Computed values

lanthanum manganese germanide LaMnGe (P4/nmm), +1% axial strain in the [001] direction / BEEF-vdW / volume: 21.7 Å³ per atom
N3PZn2 (Cmc21), -2.4% axial strain in the [100] direction / PET-OMAD-S (machine-learned potential) / volume: 10.3 Å³ per atom
intermetallic Ti3MoAl2 (Cmmm), (100) in-plane biaxial strain of -3% / DFT-PBEsol / volume: 15.0 Å³ per atom
titanium thallium nitride Ti2TlN (R3m) / DFT-r2SCAN / volume: 14.8 Å³ per atom
calcium molybdenum oxide Ca2MoO5 (I4mm) / DFT-r2SCAN / volume: 17.3 Å³ per atom
lanthanum titanium oxide La4Ti3O12 (R-3) / PET-OMat-S+D3(BJ) (machine-learned potential) / volume: 12.3 Å³ per atom [observed: volume = 12.33 Å³/atom (diffraction)]
copper selenophosphate (Cu3PSe4) (Pmn21), +3% axial strain in the [100] direction / DFT-PBEsol / volume: 20.2 Å³ per atom [observed: unstrained Cu3PSe4 (Pmn21): volume = 20.39 Å³/atom (diffraction)]
lanthanum cobalt nickel arsenide LaCoNiAs2 (P4/nmm) / SOGGA / volume: 16.1 Å³ per atom
TiCo6Si5 (Cmmm) / DFT-PBEsol / volume: 10.7 Å³ per atom
C5H4O3 (P21/c), under 8 GPa / MACE-MPA-0+D3(BJ) (machine-learned potential) / volume: 8.1 Å³ per atom [observed: C5H4O3 (P21/c) at ambient pressure: volume = 10.32 Å³/atom (293 K, diffraction)]
calcium rhenium fluoride CaReF6 (R-3) / DFT-PBEsol / volume: 17.2 Å³ per atom
pre-perovskite PbTiO3 (I4/m) / MACE-MPA-0 (machine-learned potential) / volume: 15.4 Å³ per atom [observed: volume = 14.65 Å³/atom (293 K, diffraction)]